Calculated properties

1. Nb-W-Mo compound NbW2Mo2 (space group Fmm2), ε_biax = +0.75% in the (001) plane: rSCAN density of states within about 0.2 eV of the Fermi energy 0.450 states/eV per atom
2. NiZnNI (space group R3m): GGA-PBE density of states within about 0.2 eV of the Fermi energy 0.409 states/eV per atom, mean magnitude of the group velocity on the Fermi surface 2.763 10⁵ m/s, near-E_F spin polarization -40.67 %, highest spin magnetic moment among all atomic sites 1.135 μB
3. PtNi3Ti2Si2 (platinum nickel titanium silicide) (space group Pm), +2.4% strain along [001], no Poisson relaxation: GGA-PBE density of states within about 0.2 eV of the Fermi energy 0.467 states/eV per atom, total energy per atom referenced to zero strain 4.735 meV atom⁻¹, applied uniaxial stress (σ > 0 for tension) 5.098 GPa
4. Y-Co compound YCo5 (space group P6/mmm), ε_biax = -1.5% in the (0001) plane: GGA-PBEsol density of states within about 0.2 eV of the Fermi energy 1.543 states/eV per atom, near-E_F spin polarization -74.54 %, highest spin magnetic moment among all atomic sites 1.439 μB, total energy per atom referenced to zero strain 4.949 meV atom⁻¹, ⟨σ_∥⟩ (tension positive) -4.361 GPa [lab value: unstrained YCo5 (P6/mmm): ordered moment = 1.77 μB (for Co, polarized neutron diffraction)]
5. Ir-Rh-Sn compound IrRh2Sn (space group I4/mmm): LDA density of states within about 0.2 eV of the Fermi energy 1.210 states/eV per atom, mean magnitude of the group velocity on the Fermi surface 2.130 10⁵ m/s
6. Th-Rh compound ThRh2 (space group P63/mmc), P = 4.5 GPa: GGA-PBEsol density of states within about 0.2 eV of the Fermi energy 0.253 states/eV per atom
7. TaNbO4 (space group Cmmm), at 2.5 GPa: GGA-PBEsol density of states within about 0.2 eV of the Fermi energy 0.471 states/eV per atom
8. Nb2W2S4Te3Se, two-dimensional structure: LDA density of states within about 0.2 eV of the Fermi energy 0.662 states/eV per atom
9. L1₀-ordered AgAu, uniaxial [100] strain of +2%: r2SCAN+D4 density of states within about 0.2 eV of the Fermi energy 0.273 states/eV per atom, mean magnitude of the group velocity on the Fermi surface 13.08 10⁵ m/s
10. bcc Fe (space group Im-3m): LDA density of states within about 0.2 eV of the Fermi energy 1.046 states/eV per atom, mean magnitude of the group velocity on the Fermi surface 4.198 10⁵ m/s, near-E_F spin polarization 31.16 %, highest spin magnetic moment among all atomic sites 1.930 μB [lab value: ordered moment = 2.22 μB (bcc, for Fe, polarised neutron diffraction)]
11. Rh3Si2 (rhodium silicide) (space group P-3m1), ε_biax = -2% in the (0001) plane: GGA-PBEsol density of states within about 0.2 eV of the Fermi energy 0.242 states/eV per atom, total energy per atom referenced to zero strain 11.18 meV atom⁻¹, ⟨σ_∥⟩ (tension positive) -6.231 GPa
12. rock-salt HfN (space group Fm-3m): rSCAN density of states within about 0.2 eV of the Fermi energy 0.302 states/eV per atom, mean magnitude of the group velocity on the Fermi surface 10.99 10⁵ m/s